DFT results

Q: What does GW (G0W0 from HSE06) give for rhombohedral N [R-3c] (pressurized to 2 GPa)?
A: The computed electronic band gap is 13.04 eV.
In the lab, N2 (Pa-3) shows an optical gap of 8.5 eV (film, 6 K, VUV absorption).

Task: estimate the r²SCAN result for Fe2As2O7 [C2/m].
Answer: computed band gap on the k-point mesh, which may exceed the true gap (0 if below 0.1 eV) 0.14 eV

Q: What does MACE-MPA-0 (machine-learned potential) give for hexagonal BaGe2 [P6/mmm]?
A: The elastic stiffness c44 is 25.01 GPa and the Voigt-Reuss-Hill Poisson ratio ν_VRH is 0.358.

Task: estimate the GGA-PBEsol result for orthorhombic HgMg2SeTe2 [C222].
Answer: computed electronic band gap 0.31 eV

Task: estimate the SevenNet-l3i5 (machine-learned potential) result for monoclinic IrGe [C2/m].
Answer: G_VRH 46.85 GPa, E_Hill 130.0 GPa, Voigt-Reuss-Hill Poisson ratio ν_VRH 0.388, isotropic aggregate VP 4.344 km s⁻¹, speed of sound (shear waves, polycrystal) 1.858 km s⁻¹ and elastic-constant Debye temperature TD 247.1 K
Experiment gives IrGe (orthorhombic MnP-type, Pnma) a Debye temperature of 158 K (ceramic, calorimetric, low-temperature specific heat fit below 6 K).

Q: What does GGA-PBEsol give for IrRh7 [Fm-3m] (remark: without LO-TO splitting)?
A: The highest optical phonon frequency at Γ is 248 cm⁻¹.

Q: What does GGA-PBEsol give for trigonal AgAu2CuIn2 [P3m1]?
A: The average volume per atom is 17.5 Å^3/atom.

Task: estimate the HSE result for monoclinic ordered Zr0.25Hf0.75Si0.75Ge0.25 [Pm].
Answer: electronic density of states near the Fermi level (within about 0.2 eV) 0.210 states/eV per atom

Q: What does GGA-PBEsol give for trigonal LaYSn2Sb2O12 [P31m] (biaxially strained by +0.75% in the (0001) plane)?
A: The average volume per atom is 13.9 Å^3/atom.

Task: estimate the TASK result for rhombohedral B5AlN4P2 [R3] (biaxially strained by -1% in the (0001) plane).
Answer: electron band mass 0.60 m_e

Q: What does GGA-PBEsol give for tetragonal CeCoGeH [P4/nmm] (biaxially strained by -2.4% in the (110) plane) (remark: doubtful: the average over energy may be far from the value at the Fermi level itself, and can even change the other way)?
A: The electronic density of states near the Fermi level (within about 0.2 eV) is 1.173 states/eV per atom.

Task: estimate the LDA result for triclinic CaMgMo2N6 [P1].
Answer: computed lowest direct band-gap energy E_dir 0.329 eV

Q: What does LDA give for rhombohedral Cu4In3Sn3Sb2 [R3m]?
A: The electronic density of states near the Fermi level (within about 0.4 eV) is 0.403 states/eV per atom.

Q: What does PET-OMat-S (machine-learned potential) give for rhombohedral SrAu3 [R-3m]?
A: The G_VRH is 15.76 GPa, the E_Hill is 43.20 GPa, the elastic stiffness c11 is 113.4 GPa, the elastic stiffness c12 is 70.65 GPa, the elastic stiffness c13 is 28.82 GPa and the elastic stiffness c33 is 62.42 GPa.

Q: What does GGA-PBEsol give for rhombohedral Ni2AgAl4 [R-3m]?
A: The softest optical mode frequency at q = 0 (negative if unstable) is 98.31 cm⁻¹.

Task: estimate the PET-OMat-S (machine-learned potential) result for rhombohedral Na3ScCl6 [R3].
Answer: average volume per atom 25.6 Å^3/atom

Q: What does r²SCAN give for orthorhombic Sc2AuS [Cmcm]?
A: The density is 6.871 g/cm3, the average nearest-neighbor distance is 2.622 Å, the lattice parameter along the a axis is 3.702 Å, the b lattice parameter is 21.23 Å, the c-axis lattice parameter is 3.922 Å and the average distance from the Au site to its 9 nearest neighbors is 2.871 Å.

Q: What does HSE give for rhombohedral InGa3BP5 [R3m] (biaxially strained by -0.75% in the (11-20) plane)?
A: The computed lowest direct band-gap energy E_dir is 0.935 eV, the strain energy Es is 1.473 meV/atom and the avg. in-plane stress (+ = tension) is -1.440 GPa.

Q: What does HSE give for Mg5Hf3 [I4/mmm]?
A: The average volume per atom is 21.8 Å^3/atom.

Task: estimate the r²SCAN result for TiMo3N4 [P2/m] (+3% biaxial strain in the (001) plane).
Answer: electronic density of states near the Fermi level (within about 0.2 eV) 0.478 states/eV per atom, strain energy Es 33.72 meV/atom and avg. in-plane stress (+ = tension) 17.37 GPa

Q: What does CHGNet 0.3.0 (machine-learned potential) give for InVO4-V?
A: The average volume per atom is 11.6 Å^3/atom.
Measurements on InVO4 (Cmcm) find a volume of 13.53 Å³/atom (diffraction).

Task: estimate the GGA-PBEsol result for tetragonal Ag2CuIn2 [I4mm].
Answer: electronic density of states near the Fermi level (within about 0.2 eV) 0.279 states/eV per atom

Q: What does LDA give for trigonal Fe2Co3Ga [P-3m1] (biaxially strained by +3% in the (0001) plane)?
A: The total magnetic moment per atom is 1.56 μ_B/atom.

Task: estimate the HSE result for trigonal CaInVF6 [P312] (ε_[0001] = +1%, uniaxial).
Answer: average volume per atom 18.5 Å^3/atom